First-principles data

As measured, SnS (Pnma) has a formation enthalpy of -100 kJ/mol, or -0.52 eV per atom. DFT-LDA gives alpha-SnS (Pnma) (remark: doubtful: it includes the strain energy of another functional's geometry) an enthalpy of formation of -0.53 eV atom⁻¹.

r2SCAN+rVV10 predicts that an atomically thin sheet of ordered W₀.₅Mo₀.₅O₃ (Pm) (layer number N = 1) (remark: doubtful: it includes the strain energy of another functional's geometry) has an enthalpy of formation of -2.13 eV atom⁻¹.

In the lab, CdTe (F-43m) shows a formation enthalpy of -92.5 kJ/mol, or -0.479 eV/atom (single crystal, 298 K). GGA-PBE predicts that zinc-blende CdTe (F4̄3m) has an enthalpy of formation of -0.46 eV atom⁻¹.

r²SCAN gives Sb₈S₆TeSe₅ (Pm) (remark: doubtful: it includes the strain energy of another functional's geometry) an enthalpy of formation of -0.27 eV atom⁻¹.

GGA-PBEsol gives an atomically thin sheet of Bi₄Sb₂Te₃S₆ an enthalpy of formation of -0.24 eV atom⁻¹.

GGA-PBEsol gives GeSi₂N₄ (Pm) (remark: doubtful) an enthalpy of formation of -0.81 eV atom⁻¹.

GGA-PBE gives In₄AsPSb₂ (Pm) an enthalpy of formation of -0.15 eV atom⁻¹.

GGA-PBEsol gives ThAgPO (P4/nmm) an enthalpy of formation of -1.95 eV atom⁻¹.

AM05 gives LiBiO₃ (R3̄c) an enthalpy of formation of -1.08 eV atom⁻¹.

DFT-LDA gives Al3Ga3As2Sb4 (C222) an enthalpy of formation of -0.20 eV atom⁻¹.

In the lab, LiH (Fm-3m) shows a formation enthalpy of -21.7 kcal/mol, or -0.471 eV/atom (298 K, second-law value, Knudsen effusion mass spectrometry). GGA-PBE predicts that NaCl-type LiH has an enthalpy of formation of -0.42 eV atom⁻¹.

AM05 gives Pt₂Ni₂Cd₃Sn₃ (Pm) (remark: doubtful: it includes the strain energy of another functional's geometry) an enthalpy of formation of -0.25 eV atom⁻¹.